Calculated properties

DFT (PBEsol) gives monoclinic ordered La₂Se₀.₅S₁.₅Po (Cm) a mean atomic volume of 30.6 Å³/atom.

hybrid DFT (HSE06) gives orthorhombic SrZnOTe (Cmc2₁) a calculated VBM–CBM gap of 2.75 eV.

r2SCAN+SOC gives rhombohedral ZnIn₄N₄S (R3m) (+1% biaxial strain in the (0001) plane) a mean atomic volume of 16.5 Å³/atom.

DFT (PBEsol) predicts that triclinic SnPbC₂Si₈ (P1) has a mean atomic volume of 18.1 Å³/atom.

DFT (r2SCAN) gives orthorhombic ordered InP₀.₆As₀.₄ (Imm2) (remark: without LO-TO splitting) a highest phonon wavenumber at q = 0 (without LO–TO splitting) of 332 1/cm.

WC predicts that tetragonal ScPtPdZn (I4̄m2) has a N(E) within ~0.2 eV of EF of 0.366 states/eV per atom and a Fermi velocity averaged over the Fermi surface of 5.841 10⁵ m/s.

SCAN predicts that cubic Cu₃PSe₄ (P4̄3m) has a N(E) within ~0.2 eV of EF of 0.306 states/eV per atom.

DFT (PBEsol) predicts that rhombohedral Mo₂W₅ (R3̄m) has a compression modulus of 312 GPa.

DFT (r2SCAN) predicts that rhombohedral SnGe₂Pb₅ (R3m) has a mean atomic volume of 36.1 Å³/atom.

RS-DDH predicts that orthorhombic ordered Sc₀.₂₅In₀.₅Al₀.₂₅N (Cmmm) has a calculated smallest valence-to-conduction band gap at the same k-point of 1.982 eV.

HISS predicts that MgCdSi2P4 (I-4) (+1.2% biaxial strain in the (001) plane) (remark: without LO-TO splitting) has a highest phonon wavenumber at q = 0 (without LO–TO splitting) of 507 1/cm.

hybrid DFT (HSE06) predicts that orthorhombic LaAlTa₂O₈ (Imm2) has a mean atomic volume of 13.1 Å³/atom.

PET-OMat-S (machine-learned potential) gives tetragonal Y₂PtAu (P4/mmm) a wavenumber of the lowest-lying optical phonon at the Brillouin zone centre (negative if imaginary) of 53.91 1/cm.

PET-OMat-S (machine-learned potential) gives Ni3PdSi8 (Pm-3m) a compression modulus of 138 GPa.

DFT (PBEsol) gives orthorhombic BaSrCdCl₆ (Imm2) a calculated VBM–CBM gap of 2.87 eV.

DFT (r2SCAN) gives orthorhombic CsPbBr₃ (+0.8% uniaxial strain along [001]) a mean atomic volume of 38.6 Å³/atom. Measurements on unstrained CsPbBr3 (Pnma) find a volume of 39.66 Å³/atom (293 K, diffraction).

SCAN+rVV10 predicts that Sn2Pt2S4Te3Se (Cm) (remark: doubtful: it includes the strain energy of another functional's geometry) has a formation energy of -0.44 eV atom⁻¹.

rVV10 gives orthorhombic CuC₂N₃ (Cmcm) (+2% biaxial strain in the (001) plane) an E(ε) − E(0) of 0.919 meV per atom and a direction-averaged in-plane stress σip (positive for tension) of 0.508 GPa.

TM gives rhombohedral Ag₄CaAs₂ (R3̄m) a N(E) within ~0.2 eV of EF of 0.123 states/eV per atom.

PBEsol+SOC predicts that trigonal Ac₂O₃ (P3̄m1) has a mean atomic volume of 17.8 Å³/atom. Experimentally, it has a volume of 18.16 Å³/atom (diffraction).

WC predicts that HfPtO4 (I41md) (remark: doubtful: it includes the strain energy of another functional's geometry) has a formation energy of -2.01 eV atom⁻¹.

DFT (LDA) predicts that monoclinic ZnTiF₆ (C2/m) has a calculated VBM–CBM gap of 4.03 eV.

DFT (r2SCAN) gives trigonal SnGeSiO₆ (P312) (-3% biaxial strain in the (0001) plane) a wavenumber of the lowest-lying optical phonon at the Brillouin zone centre (negative if imaginary) of 228.1 1/cm, an average electronic part of the relative permittivity of 3.711, a long-wavelength refractive index n∞ averaged over polarisation directions of 1.927 and a Δn (ne − no) of 0.003.

DFT (r2SCAN) gives rhombohedral ordered In₀.₂Al₀.₈P₀.₈As₀.₂ (R3m) (+2% uniaxial strain along [1-100]) a wavenumber of the lowest-lying optical phonon at the Brillouin zone centre (negative if imaginary) of 51.45 1/cm, an average electronic part of the relative permittivity of 7.906 and a long-wavelength refractive index n∞ averaged over polarisation directions of 2.812.